Simulation summary

Within BLYP, Li6PO5Br in F-43m is found to have a mean electronic relative permittivity of 2.782, a long-wavelength refractive index (mean over directions) of 1.668 and a birefringence (extraordinary less ordinary index) of 0.000.

KScTe2 in R-3m, no. 166 was studied in DFT-r2SCAN, where its mean electronic relative permittivity equals 7.022 and its long-wavelength refractive index (mean over directions) equals 2.650.

Cd3Zn3S5Se in P3m1, no. 156 was studied in DFT-PBEsol (remark: doubtful), where its mean electronic relative permittivity equals 6.483 and its long-wavelength refractive index (mean over directions) equals 2.546.

Within DFT-r2SCAN, BaScAgS2Se in Cmcm, no. 63 is found to have a mean electronic relative permittivity of 6.822 and a long-wavelength refractive index (mean over directions) of 2.612.

Within DFT-PBEsol, In2Al3GaP6 in P1, no. 1 is found to have a mean electronic relative permittivity of 9.529 and a long-wavelength refractive index (mean over directions) of 3.087.

CaP2N4 in Cc, no. 9 was studied in DFT-r2SCAN, where its mean electronic relative permittivity equals 4.168 and its long-wavelength refractive index (mean over directions) equals 2.042.

Within DFT-PBEsol, Cs2Li4LaAcAs4 in C2/m (remark: doubtful) is found to have a mean electronic relative permittivity of 9.226 and a long-wavelength refractive index (mean over directions) of 3.038.

Within DFT-PBEsol, ordered Ba0.5Ca0.5N6 in Pm, no. 6 is found to have a mean electronic relative permittivity of 3.238 and a long-wavelength refractive index (mean over directions) of 1.799.

BaCaIn2Al2Te8 in P422, no. 89 (-2% biaxial strain parallel to (001)) was studied in DFT-PBEsol (remark: doubtful), where its mean electronic relative permittivity equals 9.834 and its long-wavelength refractive index (mean over directions) equals 3.136.

As measured, BaCl2 (α, Pnma) has a refractive index of 1.736. Within r2SCAN+D3(BJ)-ATM, Fe2P-type BaCl2 is found to have a mean electronic relative permittivity of 3.107, a long-wavelength refractive index (mean over directions) of 1.763 and a birefringence (extraordinary less ordinary index) of -0.022.

Within DFT-r2SCAN, Ba2La2O2Se2S in C2/m, no. 12 is found to have a mean electronic relative permittivity of 4.873 and a long-wavelength refractive index (mean over directions) of 2.208.

Within GAM, CsScCdI6 in P312, no. 149 is found to have a mean electronic relative permittivity of 3.828, a long-wavelength refractive index (mean over directions) of 1.956 and a birefringence (extraordinary less ordinary index) of -0.268.

Experiment gives KNaNb2O6 (alloy, Amm2) an electronic permittivity of 4.8 (99% dense, 295 K, oscillator fit to infrared reflectivity and THz spectra). Experiment gives Na0.5K0.5NbO3 (alloy, Amm2) a refractive index of 2.23 (film, at 670 nm, along c, 298 K, approximate value, waveguide refractometry). Within DFT-r2SCAN, KNaNb2O6 in Pm, no. 6 is found to have a mean electronic relative permittivity of 4.839 and a long-wavelength refractive index (mean over directions) of 2.200.

NaCuC2 in P4/mmm (-0.5% uniaxial strain along [100]) was studied in r2SCAN+D4 (remark: doubtful), where its mean electronic relative permittivity equals 4.630 and its long-wavelength refractive index (mean over directions) equals 2.152.

RbInSbH in P3m1 was studied in DFT-r2SCAN (remark: doubtful: two programs disagree under PBEsol), where its mean electronic relative permittivity equals 7.856 and its long-wavelength refractive index (mean over directions) equals 2.803.

In the lab, unstrained LiTaO3 (R3c) shows an electronic permittivity of 4.53 (single crystal, along c, 300 K, infrared reflectivity fit) and a refractive index of 2.1834 (single crystal, at 600 nm). LiNbO3-type LiTaO3 (+1.6% biaxial strain parallel to (10-10)) was studied in DFT (LDA), where its mean electronic relative permittivity equals 5.055 and its long-wavelength refractive index (mean over directions) equals 2.248.

Within r2SCAN+D3(BJ), Zn2Sb2O7 in C2/c, no. 15 (in the unit cell of Zn2V2O7) is found to have a mean electronic relative permittivity of 4.008 and a long-wavelength refractive index (mean over directions) of 2.002.

Within DFT-PBEsol, Rb2SrPb2Se4 in C2/m, no. 12 (remark: doubtful) is found to have a mean electronic relative permittivity of 6.391 and a long-wavelength refractive index (mean over directions) of 2.528.

Within r2SCAN+D3(BJ)-ATM, Li2Al2Se3Te in C2, no. 5 is found to have a mean electronic relative permittivity of 4.865 and a long-wavelength refractive index (mean over directions) of 2.206.

Y2TeSeF2 in C2/m (+1% biaxial strain in the (010) plane, other dimensions held) was studied in DFT-r2SCAN (remark: doubtful), where its mean electronic relative permittivity equals 5.713 and its long-wavelength refractive index (mean over directions) equals 2.390.

Ba4Tl3InBi4 in Cm (on the lattice of Ba4Tl3InSb4) was studied in DFT-PBEsol (remark: doubtful), where its mean electronic relative permittivity equals 17.11 and its long-wavelength refractive index (mean over directions) equals 4.137.

Li3Zr3PdPt2Ga3 in Imm2, no. 44 was studied in r2SCAN+D3(BJ)-ATM, where its mean electronic relative permittivity equals 17.14 and its long-wavelength refractive index (mean over directions) equals 4.140.

Within DFT-PBEsol, FrAu3S2 in C2/m, no. 12 is found to have a mean electronic relative permittivity of 5.931 and a long-wavelength refractive index (mean over directions) of 2.435.

Within DFT-r2SCAN, PbGe2Br6 in C2/m, no. 12 is found to have a mean electronic relative permittivity of 2.913 and a long-wavelength refractive index (mean over directions) of 1.707.